Simulation summary

1. CdInGaSe4 [I-4]: GGA-PBE lattice constant a 5.858 angstrom, c 11.57 angstrom
2. PtSTe [P-3m1, #164]: r2SCAN+D3(BJ) lattice constant a 3.816 angstrom, c 9.915 angstrom, ρ 9.420 g/cm^3, avg. NN distance rNN 2.557 angstrom, mean S–neighbor distance (3 nearest neighbors) 2.465 angstrom
3. silicon(IV) oxide (SiO2) [P2_1, #4]: GGA-PBEsol lattice constant a 5.006 angstrom, cell length b 8.333 angstrom, c 5.088 angstrom, ρ 2.159 g/cm^3, avg. NN distance rNN 1.615 angstrom, β (conventional cell) 119.4 degrees [expt.: SiO2 (amorphous, fused quartz glass): density = 2.2 g/cm³ (293 K)]
4. Ni2GeSi [P21/m]: GGA-PBE lattice constant a 5.253 angstrom, cell length b 3.436 angstrom, c 5.753 angstrom, ρ 6.977 g/cm^3, avg. NN distance rNN 2.316 angstrom, β (conventional cell) 90.03 degrees
5. Y3Sc2InN6 [P3m1, #156], Hf incorporated on the Y sublattice (Hf_Y) (site 3 of 3), site fraction 1/9: r²SCAN lattice constant a 3.337 angstrom, c 16.21 angstrom, average distance from the impurity site to the 6 nearest atoms 2.248 angstrom, ΔV/V (per-atom volumes) -1.311 %
6. montroydite (mercury monoxide), Al incorporated on the Hg sublattice (Al_Hg), site fraction 1/16: r2SCAN+D3(BJ) lattice constant a 6.723 angstrom, cell length b 5.324 angstrom, c 3.529 angstrom, average distance from the impurity site to the 2 nearest atoms 1.784 angstrom, ΔV/V (per-atom volumes) -2.871 %
7. In2Ga3AlSb6 [Pmm2, #25], Ge incorporated on the Sb sublattice (Ge_Sb) (site 2 of 4), site fraction 1/12: GGA-PBEsol lattice constant a 4.384 angstrom, cell length b 13.10 angstrom, c 6.274 angstrom, average distance from the impurity site to the 4 nearest atoms 2.509 angstrom, ΔV/V (per-atom volumes) -2.186 %
8. alpha-Ga2O3 [R-3c], Zr substituting for Ga, 25% Zr: r²SCAN lattice constant a 5.168 angstrom, c 14.61 angstrom, average distance from the impurity site to the 6 nearest atoms 2.146 angstrom, ΔV/V (per-atom volumes) 15.94 %
9. SnSi3 [R3m], Sb substituting for Si (next to 3 Si and 1 Sn), 1 in 21: GGA-PBEsol lattice constant a 4.071 angstrom, c 19.89 angstrom, average distance from the impurity site to the 4 nearest atoms 2.708 angstrom, ΔV/V (per-atom volumes) 1.905 %
10. In2NAs [R3m, #160], O incorporated on the N sublattice (O_N), -2% biaxial strain in the (0001) plane (indexed on the ordered cell), 1 in 7: GGA-PBE lattice constant a 3.847 angstrom, c 20.31 angstrom, average distance from the impurity site to the 4 nearest atoms 2.340 angstrom, ΔV/V (per-atom volumes) 0.208 %
11. magnesium metagermanate (MgGeO3) [C2/m, #12], In incorporated on the Ge sublattice (In_Ge), doped with 25% indium: GGA-PBEsol lattice constant a 12.65 angstrom, cell length b 3.114 angstrom, c 5.922 angstrom, average distance from the impurity site to the 4 nearest atoms 2.023 angstrom, ΔV/V (per-atom volumes) 4.744 %
12. TiTaGe2Si2 [C2, #5], In incorporated on the Si sublattice (In_Si) (10-fold site), doped with 8.33% indium: r²SCAN lattice constant a 4.938 angstrom, cell length b 8.537 angstrom, c 5.017 angstrom, average distance from the impurity site to the 10 nearest atoms 2.819 angstrom, ΔV/V (per-atom volumes) 1.811 %
13. TiMo3S8 [P-6m2, #187], W incorporated on the Mo sublattice (W_Mo) (site 1 of 2), site fraction 1/12: rVV10 lattice constant a 3.251 angstrom, c 24.62 angstrom, average distance from the impurity site to the 6 nearest atoms 2.440 angstrom, ΔV/V (per-atom volumes) 0.039 %
14. Ta2NbWAl12 [Pmmm, #47], Cd incorporated on the Al sublattice (Cd_Al) (site 1 of 6), site fraction 1/24: GGA-PBEsol lattice constant a 3.844 angstrom, cell length b 7.641 angstrom, c 8.473 angstrom, average distance from the impurity site to the 12 nearest atoms 2.846 angstrom, ΔV/V (per-atom volumes) 0.973 %
15. ordered GeS0.25Se0.5Te0.25 [Pm, #6]: r2SCAN+rVV10 lattice constant a 4.585 angstrom, cell length b 3.841 angstrom, c 10.97 angstrom
16. ScNbSi2 [Pmc2_1, #26]: GGA-PBE lattice constant a 3.730 angstrom, cell length b 5.187 angstrom, c 6.787 angstrom, ρ 4.907 g/cm^3, avg. NN distance rNN 2.546 angstrom, shortest interatomic distance d_min 2.425 angstrom
17. 1T-niobium(IV) sulfide [P-3m1, #164]: r2SCAN+D3(BJ) lattice constant a 3.371 angstrom, c 5.892 angstrom, ρ 4.496 g/cm^3, avg. NN distance rNN 2.473 angstrom, mean Nb–neighbor distance (6 nearest neighbors) 2.473 angstrom [expt.: NbS2 (P-3m1): a = 3.42, c = 5.938 Å (film, 293 K, synchrotron powder XRD); NbS2 (rhombohedral, R3m): density = 4.4 g/cm³ (298 K)]
18. NiZnSe2 [R-3m, #166], Ga incorporated on the Zn sublattice (Ga_Zn), -1.6% (0001) biaxial strain ({111} of the parent cubic lattice), 1 out of 7 replaced: GGA-PBE lattice constant a 3.573 angstrom, c 18.66 angstrom, average distance from the impurity site to the 6 nearest atoms 2.729 angstrom, ΔV/V (per-atom volumes) 0.504 %
19. PbLi2Sn [Fm-3m, #225]: GGA-PBE lattice constant a 7.023 angstrom, ρ 6.517 g/cm^3, avg. NN distance rNN 3.041 angstrom, shortest interatomic distance d_min 3.041 angstrom
20. AgCd2AlTe4 [Pmm2]: r²SCAN lattice constant a 4.526 angstrom, cell length b 9.095 angstrom, c 6.455 angstrom
21. CoSi2 [I4/mmm], Ge substituting for Si, under +1% of biaxial strain in the (001) plane, 1 in 16: GGA-PBEsol lattice constant a 3.804 angstrom, c 5.270 angstrom, average distance from the impurity site to the 4 nearest atoms 2.341 angstrom, ΔV/V (per-atom volumes) 0.610 %
22. Sb2SSeI2 [P21/m], Pb substituting for Sb (5-fold site), 12.5% Pb: PBE+D3(BJ) lattice constant a 8.630 angstrom, cell length b 4.066 angstrom, c 10.27 angstrom, average distance from the impurity site to the 5 nearest atoms 3.095 angstrom, ΔV/V (per-atom volumes) 0.599 %
23. Be4NiSi [F-43m]: GGA-PBEsol lattice constant a 5.934 angstrom
24. NbMoSe4, sheet: GGA-PBE lattice constant a 3.406 angstrom, cell length b 5.905 angstrom, avg. NN distance rNN 2.564 angstrom, thickness excluding van der Waals radii 3.372 angstrom, mean Nb–neighbor distance (6 nearest neighbors) 2.596 angstrom
25. Sn2CGe [P3m1, #156], Sb incorporated on the Ge sublattice (Sb_Ge), site fraction 1/9: GGA-PBE lattice constant a 3.967 angstrom, c 6.747 angstrom, average distance from the impurity site to the 4 nearest atoms 2.785 angstrom, ΔV/V (per-atom volumes) 1.741 %
26. Ga2TeS, sheet: GGA-PBE lattice constant a 3.898 angstrom, avg. NN distance rNN 2.504 angstrom, thickness excluding van der Waals radii 4.822 angstrom, mean Te–neighbor distance (3 nearest neighbors) 2.639 angstrom
27. CoCuSi2 [Pmn2_1, #31]: GGA-PBE lattice constant a 3.418 angstrom, cell length b 5.181 angstrom, c 5.674 angstrom, ρ 5.905 g/cm^3, avg. NN distance rNN 2.294 angstrom, shortest interatomic distance d_min 2.281 angstrom
28. KCu4As2 [R-3m, #166]: GGA-PBE lattice constant a 4.141 angstrom, c 26.14 angstrom [expt.: a = 4.12, c = 25.956 Å (CaCu4P2 type)]
29. HAlO2 [Cmc2_1, #36], biaxially strained by +0.8% in the (010) plane: PBE+D3(BJ) lattice constant a 2.898 angstrom, cell length b 11.92 angstrom, c 3.750 angstrom [expt.: HAlO2 (Cmc21): a = 2.876, b = 12.24, c = 3.709 Å (diffraction, on the paper's own axes)]
30. TiPtSiGe [Pmc2_1, #26]: GGA-PBE lattice constant a 3.322 angstrom, cell length b 6.560 angstrom, c 5.985 angstrom, ρ 8.750 g/cm^3, avg. NN distance rNN 2.523 angstrom, shortest interatomic distance d_min 2.443 angstrom
31. MgZn5O6 [P3m1], Cl substituting for O (site 2 of 6), 1 in 18: GGA-PBEsol lattice constant a 3.277 angstrom, c 15.85 angstrom, average distance from the impurity site to the 4 nearest atoms 2.418 angstrom, ΔV/V (per-atom volumes) 3.936 %
32. Fe2AsI [P4mm, #99]: PBE+D3(BJ) lattice constant a 3.584 angstrom, ρ 6.687 g/cm^3, avg. NN distance rNN 2.480 angstrom, average layer-to-layer distance 6.060 angstrom